Simulation summary

When Si2CGe [P3m1, No. 156] (P = 2 GPa) is calculated with revTPSS, the theoretical VBM–CBM gap is 0.00 eV.
As measured, BP (F-43m) has a band gap of 2.0 eV (zinc blende). We ran GW (G₀W₀@PBEsol) on zinc-blende BP [F-43m] and found that its theoretical VBM–CBM gap is 1.93 eV.
We ran PBE on TiGeSi [C2/c, No. 15] (+2% axial strain along [001] at fixed cross-section) and found that its theoretical VBM–CBM gap is 0.00 eV.
In the lab, Sn0.25Ge0.75S (Pnma) shows a band gap of 1.4 eV (nanostructure, diffuse reflectance). When ordered Sn0.25Ge0.75S [Pm, No. 6] (in the SnGe3Se4 lattice) is calculated with r2SCAN, the theoretical VBM–CBM gap is 1.55 eV.